DFT results

According to r²SCAN, ThAu2 in P6/mmm has a unit cell dimension a of 4.777 Å, a unit-cell edge length c of 3.451 Å, a density of 15.24 g/cm3, a mean nearest-neighbour distance of 2.923 Å and a mean separation ⟨d⟩ between gold and its 3 closest neighbors of 2.758 Å. In experiments on it, a = 4.74, c = 3.402 Å (AlB2 type).

According to r²SCAN, triclinic In₃GaP₃As in P1 has a unit cell dimension a of 4.124 Å, a b of 7.148 Å, a unit-cell edge length c of 7.918 Å, a density of 4.837 g/cm3, a mean nearest-neighbour distance of 2.473 Å and a mean separation ⟨d⟩ between indium and its 4 closest neighbors of 2.562 Å.

According to r2SCAN+rVV10, rhombohedral C in R-3m has a unit cell dimension a of 2.455 Å and a unit-cell edge length c of 20.52 Å.

At the GGA-PBEsol level, B substituting for C in Mo2GaC MAX phase in P63/mmc (under -0.75% of biaxial strain in the (0001) plane (on the ordered crystal's own axes), 12.5% B) shows a unit cell dimension a of 3.013 Å, a unit-cell edge length c of 13.19 Å, an average bond length at the dopant site (6 nearest neighbors) of 2.138 Å and an atomic volume change ΔΩ/Ω0 of 0.073 %.

At the GGA-PBEsol level, a nanosheet of Sb₄AsTe₄Br shows a unit cell dimension a of 4.171 Å, a b of 7.221 Å and a z_max − z_min of the atomic positions of 7.451 Å.

At the r2SCAN+D3(BJ) level, monoclinic WSeS in C2/m shows a unit cell dimension a of 26.20 Å, a b of 3.232 Å, a unit-cell edge length c of 5.585 Å, a density of 8.444 g/cm3, a mean nearest-neighbour distance of 2.442 Å and an angle β between the conventional lattice vectors a and c of 101.2 °.

According to DFT-LDA, InPS4 in I-4 has a unit cell dimension a of 5.515 Å and a unit-cell edge length c of 8.909 Å. In the lab, it shows a = 5.6 Å (tetragonal).

According to GGA-PBEsol, Al replacing Hg in zinc-blende HgSe in F-43m (dopant: Al, 3.7%) has a unit cell dimension a of 6.128 Å, an average bond length at the dopant site (4 nearest neighbors) of 2.447 Å and an atomic volume change ΔΩ/Ω0 of -0.282 %.

According to r²SCAN, monoclinic Sc₄AlInN₆ in C2/m has a unit cell dimension a of 5.484 Å, a b of 9.409 Å and a unit-cell edge length c of 5.476 Å.

According to GGA-PBE, tetragonal Pb₂ZrTiO₆ in I4mm has a unit cell dimension a of 5.624 Å and a unit-cell edge length c of 9.206 Å.

At the GGA-PBE level, Ga substituting for Be in BeGeAs2 in R3m (1 in 7) shows a unit cell dimension a of 3.907 Å, a unit-cell edge length c of 19.07 Å, an average bond length at the dopant site (4 nearest neighbors) of 2.491 Å and an atomic volume change ΔΩ/Ω0 of 2.942 %.

At the DFT-LDA level, a nanosheet of MoS₂ (in-plane strain εxx = εyy = +1.5%) shows a unit cell dimension a of 3.163 Å and a z_max − z_min of the atomic positions of 3.071 Å.

According to rev-vdW-DF2, Bi substituting for Mo in TiMoS2Te2 in P-6m2 (11.1% Bi) has a unit cell dimension a of 3.412 Å, a unit-cell edge length c of 13.20 Å, an average bond length at the dopant site (6 nearest neighbors) of 2.749 Å and an atomic volume change ΔΩ/Ω0 of 3.275 %.

According to GGA-PBEsol, monoclinic SnSi₃CGe₃ in Cm has a unit cell dimension a of 12.56 Å, a b of 3.835 Å, a unit-cell edge length c of 6.634 Å, a density of 4.564 g/cm3, a mean nearest-neighbour distance of 2.186 Å and an angle β between the conventional lattice vectors a and c of 99.71 °.

At the GGA-PBEsol level, epsilon-TaN in P-62m shows a unit cell dimension a of 5.184 Å, a unit-cell edge length c of 2.898 Å, a density of 14.40 g/cm3, a mean nearest-neighbour distance of 2.078 Å and a shortest interatomic distance of 2.039 Å. Measurements on TaN (P-62m) find a = 5.191, c = 2.906 Å (ε, hexagonal) and a density of 13800 kg/m³ (ε, hexagonal).

According to r²SCAN, Pb replacing Al in Mo₃AlC₂ MAX phase (dopant: Pb, 12.5%) (remark: doubtful: the cells may differ in a second way, such as a distortion that only some of them made, so their differences needn't come from the stated change) has a unit cell dimension a of 3.067 Å, a unit-cell edge length c of 18.47 Å, an average bond length at the dopant site (12 nearest neighbors) of 3.010 Å and an atomic volume change ΔΩ/Ω0 of 0.958 %.

At the GGA-PBEsol level, Hg replacing Cd (site 5 of 7) in trigonal Cd₇ZnSe₈ in P3m1 (site fraction 1/21) shows a unit cell dimension a of 4.264 Å, a unit-cell edge length c of 27.99 Å, an average bond length at the dopant site (4 nearest neighbors) of 2.648 Å and an atomic volume change ΔΩ/Ω0 of 0.139 %.

At the PBE+D3(BJ) level, 2H-TaS₂ shows a unit cell dimension a of 3.301 Å, a unit-cell edge length c of 12.03 Å, a density of 7.170 g/cm3, a mean nearest-neighbour distance of 2.467 Å and an avg. interlayer spacing of 6.016 Å. In experiments on it, a = 3.315, c = 12.06 Å (powder XRD) and the density is 6.86 g/cm³ (hexagonal).

At the r²SCAN level, Al replacing Ga (6-fold site) in α-Ga₄GeO₈ in C2/m (site fraction 1/8) shows a unit cell dimension a of 12.16 Å, a b of 2.997 Å, a unit-cell edge length c of 9.388 Å, an average bond length at the dopant site (6 nearest neighbors) of 1.927 Å and an atomic volume change ΔΩ/Ω0 of -1.499 %.

According to r²SCAN, Sb replacing As in tetragonal BaPd₂As₂ in P4/mmm (dopant: Sb, 12.5%) has a unit cell dimension a of 4.395 Å, a unit-cell edge length c of 5.880 Å, an average bond length at the dopant site (6 nearest neighbors) of 2.770 Å and an atomic volume change ΔΩ/Ω0 of 2.061 %.

According to r²SCAN, P substituting for N (site 2 of 6) in In3GaAl2N6 in P1 (1 in 12) has a unit cell dimension a of 3.350 Å, a b of 5.447 Å, a unit-cell edge length c of 9.127 Å, an average distance from the dopant atom to the nearest neighboring atom of 2.211 Å and an atomic volume change ΔΩ/Ω0 of 4.995 %.

At the GGA-PBEsol level, CsBe2BO3F2 in R32 shows a unit cell dimension a of 4.466 Å and a unit-cell edge length c of 21.18 Å. When it is measured, a = 4.439, c = 21.125 Å (single crystal).

According to GGA-PBEsol, Al replacing Si in monoclinic LaLuSi₂O₇ in C2 (dopant: Al, 16.7%) has a unit cell dimension a of 7.050 Å, a b of 9.021 Å, a unit-cell edge length c of 4.757 Å, an average bond length at the dopant site (4 nearest neighbors) of 1.759 Å and an atomic volume change ΔΩ/Ω0 of 0.959 %.

At the DFT-LDA level, orthorhombic TiGeSi in Fdd2 shows a unit cell dimension a of 4.847 Å, a b of 8.556 Å, a unit-cell edge length c of 8.294 Å, a density of 5.737 g/cm3, a mean nearest-neighbour distance of 2.551 Å and a shortest interatomic distance of 2.549 Å.